According to PBE+D3(BJ), PbMnCl2I2 (space group P2/m, #10) has a direction-averaged hole mass mh (harmonic mean) of 1.059 mₑ, a VRH shear modulus G of 9.07 GPa, a Young's modulus (Voigt–Reuss–Hill average) of 23.27 GPa, a maximum local spin moment of 4.425 μ_B and a Hill-averaged Poisson ratio of 0.282. According to PET-OMAD-S (machine-learned potential), a neutral Ge_Sn center (next to 6 Te) in Sn2GeSeTe2 (space group P3m1, #156) (24 atoms per supercell, pure elements as reference) has a formation energy of 0.41 eV. According to PBEsol, ordered Sn0.5Ge0.1Si0.4 (space group Cm, #8) has a length of lattice vector a of 7.302 angstrom, a unit-cell edge length b of 4.216 angstrom and a unit cell dimension c of 17.76 angstrom. According to PBE, a neutral v_Mg center in ordered Mg0.5Zn0.5O (space group R-3m, #166) (biaxially strained by -1.6% in the (0001) plane ({111} in cubic notation), cell of 28 atoms) (remark: doubtful: the moment doesn't fit the electron count, so bands are partly filled on this k-mesh) has a calculated largest gap near EF of 2.698 eV and a calculated gap between the highest occupied and lowest unoccupied levels of 0.000 eV. When Mg0.5Zn0.5O (alloy, P63mc) is measured, the band gap is 4.5 eV (film).